First-principles data

monoclinic AlSc<sub>3</sub>In<sub>2</sub>N<sub>6</sub> (Cm, #8)
functional: GGA-PBEsol
calculated bandgap: 1.0 eV

tetragonal PbF<sub>2</sub>(001) (P4<sub>1</sub>2<sub>1</sub>2, #92), 10.0 Å thick film
functional: r²SCAN+D3(BJ)
calculated bandgap: 4.4 eV
observed: bulk PbF2 (phase not stated): band gap = 5.8 eV (300 K)

Ta2O5 (Cmmm)
functional: HSE06@PBE
calculated bandgap: 4.0 eV
observed: Ta2O5 (Amm2): band gap = 4.0 eV (powder, diffuse reflectance)

monoclinic ordered W<sub>0.5</sub>Mo<sub>0.5</sub>Te<sub>2</sub> (C2/m, #12)
functional: HSE06@PBE
calculated bandgap: 1.2 eV

monoclinic Zn<sub>3</sub>HgTe<sub>3</sub>Se (Cm, #8)
functional: GGA-PBEsol
calculated bandgap: 0.3 eV

rhombohedral ordered GaSe<sub>0.5</sub>S<sub>0.5</sub> (R3m, #160), atomically thin sheet, N = 3 layers
functional: HSE06@PBE
calculated bandgap: 2.1 eV

orthorhombic AuCoSi<sub>2</sub> (Pmc2<sub>1</sub>, #26)
functional: GGA-PBE
calculated bandgap: 0.0 eV

NiAs-type FeTe
functional: DFT-LDA
calculated bandgap: 0.0 eV

rhombohedral B<sub>4</sub>N<sub>3</sub>P (R-3m, #166), atomically thin sheet, N = 2 layers
functional: DFT-LDA
calculated bandgap: 2.7 eV

GaSb
functional: revPBE
remark: doubtful: the gap is so narrow that the bands may be crossed or inverted
calculated bandgap: 0.1 eV
observed: band gap = 0.72 eV (zinc blende, 300 K, optical absorption)

tetragonal ordered Hf<sub>0.5</sub>Ti<sub>0.5</sub>O<sub>2</sub>(100) (I-4m2, #119), 3.9 Å thick film
functional: HSE03
calculated bandgap: 5.1 eV
observed: Hf0.5Ti0.5O2 (orthorhombic, Pbcn): optical gap = 3.42 eV (film, annealed, indirect allowed transition, XPS Hf:Ti 0.38:0.62, optical absorption)

orthorhombic In<sub>2</sub>Sc<sub>2</sub>YN<sub>5</sub>(010) (Immm, #71), 7.0 Å thick film
functional: GGA-PBEsol
calculated bandgap: 1.3 eV